Simulation summary

1. NaTl$_{2}$TaS$_{4}$ [I-42m, tetragonal]: GGA-PBE volume 27.9 Å³ per atom
2. HoAu [Cmcm, orthorhombic]: r2SCAN meta-GGA volume 23.1 Å³ per atom; vs lab value: HoAu (Pm-3m): volume 22.20 Å³/atom (diffraction)
3. K$_{3}$FeS$_{3}$ [C2/m, monoclinic]: r2SCAN meta-GGA volume 28.2 Å³ per atom
4. NbNSe [Pmmn]: r2SCAN meta-GGA volume 19.4 Å³ per atom
5. Fe2TiAl [Fm-3m]: GGA-PBE volume 12.4 Å³ per atom
6. Cs$_{5}$InTe$_{4}$ [I-4, tetragonal]: r2SCAN+rVV10 volume 53.5 Å³ per atom
7. Ba$_{3}$PtCd$_{5}$ [C2, monoclinic]: r2SCAN meta-GGA volume 30.8 Å³ per atom
8. RbFeSe2 [C2/c]: r2SCAN+rVV10 volume 29.0 Å³ per atom